Simulation summary

Experimentally, NbSi2 (P6422) has a volume of 14.60 Å³/atom (diffraction). Calculations on C40 niobium disilicide (space group P6422, no. 181) with PET-OMat-S (machine-learned potential) yield an atomic volume of 14.8 Å3/atom. Calculations on NbTaBa4O9 (space group P3c1, no. 158) with MACE-MPA-0 (machine-learned potential) yield an atomic volume of 18.1 Å3/atom. Calculations on TiMn2S4 (space group Cm, no. 8) (-1.6% biaxial strain in the (001) plane) with r2SCAN yield an atomic volume of 18.2 Å3/atom. Calculations on Fe4As3PSe4 (space group P-1, no. 2) (P-1 order with 40% unlike pairs) with PBEsol yield an atomic volume of 15.0 Å3/atom.